Formula, Symmetry, System, Theory, Result, observed
Au2InAlS2Se2, C2, -3% biaxial strain in the (010) plane, r2SCAN, "energy relative to the unstrained cell 10.15 meV/atom; mean in-plane stress, positive in tension -2.289 GPa", -
SnGe3Si6, R3m, -, HSE06, volume 22.2 Å³/atom, -
rhombohedral beta-CuCNS, -, uniaxial [112̄0] strain of +1%, BLYP, volume 18.8 Å³/atom, unstrained CuCNS (Pbca): volume = 16.53 Å³/atom (diffraction)
monoclinic NaTlFe₂Te₄, C2, -, optB86b-vdW+U, largest spin moment on one atom 3.412 μB, -